Computed values

## ordered Mg$_{0.2}$Cd$_{0.8}$Se$_{0.4}$Te$_{0.6}$ [R3m, rhombohedral], external pressure of 2 GPa
DFT (PBEsol) results
remark: without LO-TO splitting
highest phonon wavenumber at q = 0 (without LO–TO splitting): 288 1/cm

## Cu$_2$HgSiSTe$_2$Se [Cm, monoclinic], under +1.2% shear between [001] and [010]
r2SCAN meta-GGA results
remark: without LO-TO splitting
highest phonon wavenumber at q = 0 (without LO–TO splitting): 470 1/cm

## Mg$_5$CdS$_2$Se$_4$ [P1, triclinic]
DFT (PBEsol) results
remark: without LO-TO splitting
highest phonon wavenumber at q = 0 (without LO–TO splitting): 330 1/cm

## ZrZnAg intermetallic [P4/nmm, tetragonal]
DFT (PBEsol) results
remark: without LO-TO splitting
highest phonon wavenumber at q = 0 (without LO–TO splitting): 194 1/cm

## RuLaBa$_{2}$O$_{6}$ [R$\bar{3}$], under uniaxial strain of +2% in the [11$\bar{2}$0] direction
DFT (PBEsol) results
remark: not the ground state; without LO-TO splitting
highest phonon wavenumber at q = 0 (without LO–TO splitting): 722 1/cm

## ordered In$_{0.5}$Ga$_{0.5}$P$_{0.5}$Sb$_{0.5}$ [P3m1, trigonal]
DFT (PBEsol) results
remark: without LO-TO splitting
highest phonon wavenumber at q = 0 (without LO–TO splitting): 307 1/cm

## gallium antimonide Ga$_2$Sb [P6$_3$/mmc, hexagonal]
HSE06 hybrid DFT results
remark: without LO-TO splitting
highest phonon wavenumber at q = 0 (without LO–TO splitting): 129 1/cm

## ScTaAl4 [F-43m]
r2SCAN meta-GGA results
remark: without LO-TO splitting
highest phonon wavenumber at q = 0 (without LO–TO splitting): 535 1/cm

## Sc$_2$Se$_2$Te [Immm, orthorhombic]
DFT-LDA results
remark: without LO-TO splitting
highest phonon wavenumber at q = 0 (without LO–TO splitting): 261 1/cm

## V$_5$Pd intermetallic [Cmmm, orthorhombic]
HSE06 hybrid DFT results
remark: without LO-TO splitting
highest phonon wavenumber at q = 0 (without LO–TO splitting): 304 1/cm

## CoMo$_3$ intermetallic [Immm, orthorhombic], under uniaxial strain of +0.5% in the [001] direction
r2SCAN meta-GGA results
remark: without LO-TO splitting
highest phonon wavenumber at q = 0 (without LO–TO splitting): 255 1/cm

## Cu3Au-type TiPt$_3$, under uniaxial strain of -2% in the [111] direction
EAM (force field) results
remark: without LO-TO splitting
highest phonon wavenumber at q = 0 (without LO–TO splitting): 256 1/cm

## Heusler Co$_2$MnGa
PET-OMat-S (machine-learned potential) results
remark: without LO-TO splitting
highest phonon wavenumber at q = 0 (without LO–TO splitting): 260 1/cm
experiment: Co2MnGa (Fm-3m): highest zone-centre phonon = 260 cm⁻¹ (film, room-temperature infrared reflectance and transmittance)

## calcium vanadium oxide Ca$_5$VO$_6$ [C2/m, monoclinic], under uniaxial strain of -1% in the [010] direction
MACE-MPA-0 (machine-learned potential) results
remark: not the ground state; without LO-TO splitting
highest phonon wavenumber at q = 0 (without LO–TO splitting): 438 1/cm

## RuAl$_2$ intermetallic [I4/mmm, tetragonal]
N12 results
remark: without LO-TO splitting
highest phonon wavenumber at q = 0 (without LO–TO splitting): 448 1/cm

## ordered Mg$_{0.5}$Hg$_{0.5}$S [P3m1, trigonal]
DFT (PBEsol) results
remark: without LO-TO splitting
highest phonon wavenumber at q = 0 (without LO–TO splitting): 352 1/cm

## Mg$_2$YPt$_2$ intermetallic [I4/mmm, tetragonal]
DFT (PBEsol) results
remark: without LO-TO splitting
highest phonon wavenumber at q = 0 (without LO–TO splitting): 362 1/cm

## Heusler FeCo2Ge [Fm-3m], +2.4% uniaxial strain along [110], other dimensions held
DFT (PBEsol) results
remark: without LO-TO splitting
highest phonon wavenumber at q = 0 (without LO–TO splitting): 253 1/cm

## NbCoSn [F-43m]
DFT (PBEsol) results
remark: without LO-TO splitting
highest phonon wavenumber at q = 0 (without LO–TO splitting): 259 1/cm

## ordered Ta$_{0.5}$Nb$_{0.5}$PtS$_3$Se [Cm, monoclinic], (001) plane strained biaxially by -4.5%, remaining dimensions unchanged
r2SCAN+D3(BJ) results
remark: without LO-TO splitting
highest phonon wavenumber at q = 0 (without LO–TO splitting): 422 1/cm

## magnesium telluride MgTe [R3m, rhombohedral], external pressure of 2 GPa
r2SCAN meta-GGA results
remark: without LO-TO splitting
highest phonon wavenumber at q = 0 (without LO–TO splitting): 288 1/cm

## vanadium germanide VGe$_2$ [I4/mmm, tetragonal]
r2SCAN meta-GGA results
remark: without LO-TO splitting
highest phonon wavenumber at q = 0 (without LO–TO splitting): 244 1/cm

## rhodium arsenide RhAs [P6$_3$/mmc, hexagonal]
r2SCAN meta-GGA results
remark: without LO-TO splitting
highest phonon wavenumber at q = 0 (without LO–TO splitting): 207 1/cm

## VWIrNi intermetallic [Pmmm, orthorhombic]
DFT (PBEsol) results
remark: without LO-TO splitting
highest phonon wavenumber at q = 0 (without LO–TO splitting): 279 1/cm

## KNa$_2$TlBrCl$_3$ [Pm, monoclinic], biaxial ε$_∥$ = +1.5%, (001) plane
DFT (PBEsol) results
remark: without LO-TO splitting
highest phonon wavenumber at q = 0 (without LO–TO splitting): 166 1/cm

## WMo$_2$Se$_2$Te$_4$ [P3m1, trigonal], biaxial ε$_∥$ = -1%, (0001) plane
rVV10 results
remark: without LO-TO splitting
highest phonon wavenumber at q = 0 (without LO–TO splitting): 278 1/cm

## barium lanthanum copper selenide BaLaCuSe$_3$ [Cmcm, orthorhombic], fixed BaYCuSe$_3$ cell
PBEsol0 results
remark: without LO-TO splitting
highest phonon wavenumber at q = 0 (without LO–TO splitting): 233 1/cm

## rhombohedral Bi [R-3m], +0.8% biaxial strain in the (11-20) plane
HSE12 results
remark: without LO-TO splitting
highest phonon wavenumber at q = 0 (without LO–TO splitting): 121 1/cm
experiment: unstrained Bi (rhombohedral, R-3m): highest zone-centre phonon = 90 cm⁻¹ (single crystal, 300 K, Raman scattering)

## MnGa$_4$ intermetallic [Pnnm, orthorhombic]
DFT (PBEsol) results
remark: not the ground state; without LO-TO splitting
highest phonon wavenumber at q = 0 (without LO–TO splitting): 262 1/cm

## ZnAl$_2$SeTe$_3$ [P1, triclinic]
DFT (PBEsol) results
remark: without LO-TO splitting
highest phonon wavenumber at q = 0 (without LO–TO splitting): 343 1/cm

## PdAu$_2$Sn$_4$ intermetallic [R$\bar{3}$m, rhombohedral]
SevenNet-0 (machine-learned potential) results
remark: doubtful: it relaxed to a cell whose proportions differ from the given one's by over 8%; without LO-TO splitting
highest phonon wavenumber at q = 0 (without LO–TO splitting): 125 1/cm

## Ag4CuAl5 [P4/mmm]
PET-OMat-S (machine-learned potential) results
remark: without LO-TO splitting
highest phonon wavenumber at q = 0 (without LO–TO splitting): 239 1/cm